Calculated properties

Formula; Symmetry; System; measured; Functional; Calculated energy band gap [eV]
Si2GeSn; P-4m2; -1% biaxial strain parallel to (001); -; r²SCAN; 0.4
alpha-nickel sulphide; -; under uniaxial strain of -1.6% in the [1-100] direction; unstrained NiS (hexagonal NiAs-type, low-temperature phase, P63/mmc): band gap = 0.15 eV (single crystal, optical reflectivity); LDA; 0.0
cubic dirubidium sulfide; -; -; -; GW (G0W0 from PBEsol); 3.6
KAs4O6Br; P6/mmm; -; -; HSE06@PBE; 4.2